## 1T''-niobium ditelluride, neutral niobium-site vacancy (site 1 of 2), 27-atom supercell
DFT-PBEsol results
mean outward displacement of first-shell atoms from the defect site: -0.005 Å
maximum displacement of a host atom from its unrelaxed position: 0.060 Å

## GaAlInP$_3$(11$\bar{2}$0) surface (space group P3m1), 5.9 Å thick
PBEsol+D3(BJ) results
remark: doubtful: it includes the strain energy of another functional's geometry
surface energy per unit area: 1.11 J/m^2

## 1T-tin diselenide
DFT (LDA) results
average volume per atom: 24.7 Å³ per atom
experiment: volume 25.73 Å³/atom (diffraction)

## PbAl$_2$SnO$_6$ (space group R3), phosphorus dopant on an oxygen site (site 1 of 2), doped with 8.33% phosphorus
rSCAN results
net spin magnetisation per cell: 1 μB
highest spin moment of any atom: 0.318 μB

## vanadium disilicide (space group Fddd)
DFT-PBEsol results
electronic density of states near the Fermi level (within about 0.2 eV): 0.481 states/eV per atom

## GdZn (space group Pm-3m)
DFT-PBEsol results
formation energy per atom: -0.35 eV atom⁻¹

## AuCu$_3$Sn$_4$ (space group P2/m), aluminum dopant on a tin site (next to 2 Au and 4 Cu), 1 in every 16 substituted
vdW-DF results
electronic density of states near the Fermi level (within about 0.4 eV): 0.356 states/eV per atom

## NaScAg$_2$As$_2$ (space group P$\bar{6}$2m), hafnium dopant on a scandium site, 1 in every 6 substituted
DFT-PBE results
calculated HOMO-LUMO gap: 0.000 eV

## Y3AlN4 (space group R-3m), C substituting for N (next to 6 Y), 1 in 16
DFT-PBE results
remark: doubtful: it includes the strain energy of another functional's geometry
substitution energy: 4.21 eV

## trigonal Te (space group P3121), (10-11) surface, 9.5 Å film
HSE03 results
remark: doubtful: the step to a band edge, which was taken from another method's bands, may not hold here
calculated bandgap: 0.30 eV
experiment: bulk Te (P3121): band gap 0.33 eV

## Zn$_5$S$_4$Se(11$\bar{2}$0) surface (space group R3m), 3.9 Å thick
PET-MAD-S 1.6 (machine-learned potential) results
surface energy per unit area: 0.42 J/m^2

## Sc$_3$Al$_2$N$_5$(100) surface (space group C2/m), 8.8 Å thick
DFT-r2SCAN results
electron affinity χ: 2.85 eV